Computed values

## Gd(NO3)(OH)2 (P21)
r²SCAN results
a: 6.343 Å
b-axis length: 3.739 Å
lattice constant c: 7.744 Å
interaxial angle β: 96.70 deg

## A15 V3Ge
revPBE+D3 results
a: 4.663 Å
lab value: a = 4.759 Å (β-W type)

## xenotime holmium(III) phosphate
BEEF-vdW results
a: 6.956 Å
lattice constant c: 6.054 Å
lab value: a = 6.877, c = 6.018 Å (xenotime, single crystal, single-crystal X-ray diffraction)

## L12 Zr3Al
HSE06+D3 results
a: 4.287 Å
lab value: a = 4.372 Å (Cu3Au type)

## RbCuZrSe3 (Cmcm)
BEEF-vdW results
a: 3.956 Å
b-axis length: 15.642 Å
lattice constant c: 10.314 Å
lab value: a = 3.895 Å (single crystal, 293 K, single-crystal X-ray diffraction, on the paper's own axes)

## Zr5Ge3 (P63/mcm)
r²SCAN results
a: 8.081 Å
lattice constant c: 5.617 Å
lab value: a = 7.993, c = 5.597 Å (Mn5Si3 type)

## Y5Pb3 (P6_3/mcm)
PBEsol results
a: 8.949 Å
lattice constant c: 6.552 Å

## CeCoIn5 (P4/mmm)
r²SCAN+rVV10 results
a: 4.604 Å
lattice constant c: 7.457 Å
lab value: a = 4.613, c = 7.551 Å (tetragonal)